Calculations on bowieite (Rh2S3) with revPBE yield an a of 8.583 Å, a unit-cell parameter b of 6.064 Å and a cell length c of 6.213 Å. Measurements on it find a = 8.462, b = 5.985, c = 6.138 Å (diffraction, on the paper's own axes). Calculations on cubic SrF2 with AM05 yield an a of 5.795 Å. Experimentally, SrF2 (Fm-3m) has a = 5.78 Å. With vdW-DF2, we obtain for hexagonal Nd3Ni13B2 (P6/mmm, No. 191) an a of 5.173 Å and a cell length c of 11.210 Å. In the lab, Nd3Ni13B2 (P6/mmm) shows a = 5.023 Å (298 K). Calculations on hexagonal NbAu2 (P6/mmm, No. 191) with RPBE yield an a of 4.722 Å and a cell length c of 2.781 Å. In experiments on it, a = 4.63, c = 2.73 Å (diffraction). With r²SCAN+rVV10, we obtain for MgZn2-type ScOs2 an a of 5.172 Å and a cell length c of 8.489 Å. In experiments on ScOs2 (P63/mmc), a = 5.179, c = 8.484 Å (hexagonal Laves C14, MgZn2-type, 300 K, powder XRD). With AM05, we obtain for B2 HfCo (Pm-3m) an a of 3.104 Å. In the lab, it shows a = 3.164 Å (CsCl type). With LAK, we obtain for α-CoI2 (P-3m1) an a of 4.133 Å and a cell length c of 6.796 Å. Measurements on it find a = 3.96 Å. Calculations on quartz-type GaAsO4 with optB86b-vdW yield an a of 4.970 Å and a cell length c of 11.506 Å. As measured, it has a = 5 Å (low quartz type). Calculations on orthorhombic LaGaO3 (Pnma, No. 62) with r2SCAN yield an a of 5.501 Å, a unit-cell parameter b of 7.782 Å and a cell length c of 5.522 Å. As measured, it has a = 3.875 Å (perovskite, on the paper's own axes). With vdW-DF3-opt2, we obtain for HfAu (P4/nmm) an a of 3.481 Å and a cell length c of 6.308 Å. In the lab, it shows a = 3.46 Å (TiCu type (B11)). With r2SCAN, we obtain for gillespite (BaFeSi4O10) an a of 7.531 Å and a cell length c of 16.211 Å. Experiment gives BaFeSi4O10 (P4/ncc) a = 7.516, c = 16.077 Å (diffraction). With optB88-vdW, we obtain for orthorhombic Li2SiO3 (Cmc21, No. 36) an a of 9.386 Å, a unit-cell parameter b of 5.384 Å and a cell length c of 4.701 Å. Experimentally, it has a = 9.36, b = 5.395, c = 4.675 Å (diffraction, on the paper's own axes).